At the r2SCAN+D3(BJ) level, wurtzite AlSb (P6$_{3}$mc) shows a static k value of 11.2. Measurements on AlSb (F-43m) find a static permittivity of 12.04.
At the PBEsol level, ordered Sr$_{0.25}$Ca$_{0.75}$F$_{2}$ (Pm$\bar{3}$m) (+1% [111] uniaxial strain) shows a static k value of 8.0.
At the LDA level, ScAlO3 (R-3) shows a static k value of 14.8.
At the PBE level, alpha-CsCl (Pm$\bar{3}$m) shows a static k value of 10.3. As measured, CsCl (Pm-3m) has a static permittivity of 7.2.
According to PBE, AgCl (P6$_{3}$mc) (remark: doubtful) has a static k value of 7.4. As measured, AgCl (rock salt (B1), Fm-3m) has a static permittivity of 12.3 (at 1 MHz).
According to PBE, wurtzite MgTe (P6$_{3}$mc) (+1.6% [0001] uniaxial strain) has a static k value of 8.1. Experimentally, unstrained MgTe (β, wurtzite, P63mc) has a static permittivity of 6.1.
According to PBEsol, tetragonal MgF$_{2}$ (-3.6% isotropic strain within the (001) plane) has a static k value of 5.4. In the lab, unstrained MgF2 (tetragonal, P42/mnm) shows a static permittivity of 5.165 (at 32.9 GHz).
According to PBEsol, Ba$_{2}$LaNbO$_{6}$ (C2/m) has a static k value of 48.7. When Ba2LaNbO6 (C2/m) is measured, the static permittivity is 45 (Hakki-Coleman resonator).
According to LDA, ordered Sr$_{0.5}$Ca$_{0.5}$O (R$\bar{3}$m) has a static k value of 16.6.
According to PBE, ordered Ge$_{1.5}$Si$_{1.5}$N$_{4}$ (P$\bar{6}$) ((0001) in-plane biaxial strain of +1.5%, no out-of-plane cell relaxation) has a static k value of 9.2.
According to PBE, InScAl$_{2}$N$_{4}$ (P$\bar{4}$2m) has a static k value of 10.9.
At the PBE level, PbGe$_{2}$SiO$_{8}$ (P2) (at the lattice parameters of SnGe$_{2}$SiO$_{8}$) (remark: doubtful) shows a static k value of 17.3.
At the PBEsol level, rutile GeO$_{2}$ (P4$_{2}$/mnm) (at 12 GPa) shows a static k value of 12.4. In the lab, GeO2 (P42/mnm) at ambient pressure shows a static permittivity of 14.5 (single crystal, in the basal plane, infrared reflectance).
At the LDA level, LT-TiPtGe shows a static k value of 23.7.
At the r²SCAN level, CaF$_{2}$ (Fm$\bar{3}$m) (shear strain of +6.75% between the [001] and [110] directions) shows a static k value of 7.3. When unstrained CaF2 (Fm-3m) is measured, the static permittivity is 6.64 (303 K).
According to r²SCAN, h-ScN has a static k value of 25.7. When ScN (Fm-3m) is measured, the static permittivity is 29.5 (film, spectroscopic ellipsometry).
At the PBE level, ordered Mg$_{0.875}$Zn$_{0.125}$O (P2/m) ((010) in-plane biaxial strain of +3%, no out-of-plane cell relaxation) shows a static k value of 15.9.
According to PBEsol, Li$_{7}$VO$_{6}$ (R3) has a static k value of 25.7.
According to PBE, rock-salt NaBr (Fm-3m) (+0.75% biaxial strain in the (111) plane) has a static k value of 7.1. Measurements on unstrained NaBr (Fm-3m) find a static permittivity of 6.4 (table mostly at 300 K).
According to PBE, CsCl-type CsI (-3.6% isotropic strain within the (110) plane) has a static k value of 8.3. In the lab, unstrained CsI (Pm-3m) shows a static permittivity of 6.31 (298 K, at 1.6 kHz).
According to PBEsol, Sr$_{2}$GaTaO$_{6}$ (Fm$\bar{3}$m) ((110) in-plane biaxial strain of +3%, no out-of-plane cell relaxation) has a static k value of 70.5. In experiments on unstrained Sr2GaTaO6 (complex perovskite), the static permittivity is 27 (at microwave frequency).
At the PBEsol level, MgZnO2 (Pmmn) (-2% biaxial strain in the (010) plane) shows a static k value of 16.3.
According to PBEsol, rutile (TiO$_{2}$) (-1% [100] uniaxial strain) has a static k value of 396.9. In experiments on unstrained TiO2 (rutile, P42/mnm), the static permittivity is 90 (microwave substrate).
At the PBEsol level, ordered Ga$_{0.4}$Al$_{0.6}$Sb (C2) (remark: doubtful) shows a static k value of 15.4.